WSe2 (P-6m2), biaxially strained by -3% in the (0001) plane by GFN1-xTB (tight binding) (remark: doubtful: it relaxed to a cell whose proportions differ from the given one's by over 8%) -> theoretical smallest direct gap 1.992 eV; vs measured: unstrained WSe2 (P63/mmc): smallest direct gap 1.62 eV (spectroscopic ellipsometry)
MgMnRu4Ga2 (P4/mmm) by DFT (LDA) -> volume 13.1 Å³ per atom